magnesium metagermanate [#155] by HSE06@PBE => calculated minimum vertical band gap 4.478 eV; vs measured: MgGeO3 (Pbca): optical gap = 5.68 eV (polycrystal, 295 K, diffuse reflectance)
Ba$_2$F$_2$ClI [#99], uniaxial strain ∥ [110]: +1%, transverse dimensions constant by HSE06@PBE => calculated minimum vertical band gap 5.519 eV
HfSnO4 [Cmmm] by GW (G0W0@PBEsol) => calculated minimum vertical band gap 3.727 eV
rock-salt KCl [Fm-3m] by PBEsol+D3 => calculated minimum vertical band gap 5.224 eV; vs measured: band gap = 8.4 eV (rocksalt)
lanthanum yttrium oxide [#164], biaxially strained by -0.5% in the (10$\bar{1}$0) plane by HSE06@PBE => calculated minimum vertical band gap 5.717 eV
Sn$_2$AsPCl$_2$, sheet by HSE06@PBE => calculated minimum vertical band gap 2.324 eV
HfSnSi2O8 [I-4m2] by r²SCAN => calculated minimum vertical band gap 3.677 eV
GeSi$_2$N$_4$ [#74], biaxially strained by -0.8% in the (001) plane by GFN1-xTB (tight binding) => calculated minimum vertical band gap 1.323 eV
cubic lithium bismuthide, -1.5% strain applied along the [111] axis by GW (G0W0@PBE) => calculated minimum vertical band gap 1.898 eV
MgZn$_3$Se$_2$Te$_2$ [#156] by HSE => calculated minimum vertical band gap 1.746 eV
tetragonal zirconia by r²SCAN => calculated minimum vertical band gap 4.711 eV; vs measured: ZrO2 (tetragonal, P42/nmc): smallest direct gap = 5.87 eV (film, nanostructure, 5 nm layers in Al2O3 nanolaminate, Al2O3 absorption subtracted, optical transmission and reflection)
GaNbO4 [P21/c] by HSE06@PBE => calculated minimum vertical band gap 4.280 eV
yttrium scandium gallium nitride (YSc$_2$GaN$_4$) [#8] by GLLB-SC => calculated minimum vertical band gap 2.821 eV
tin zinc oxide (Sn$_3$ZnO$_4$) [#25], biaxially strained by -2.25% in the (001) plane by HSE06@PBE => calculated minimum vertical band gap 2.106 eV
WMoS$_3$Se [#8], ε$_{biax}$ = -3% in the (100) plane, all other strains zero by PBE+D3(BJ) => calculated minimum vertical band gap 1.128 eV
silver niobium sulfide (AgNbS$_3$) [#161], uniaxial strain ∥ [1$\bar{1}$00]: +3.6%, transverse dimensions constant by GGA-PBEsol => calculated minimum vertical band gap 0.586 eV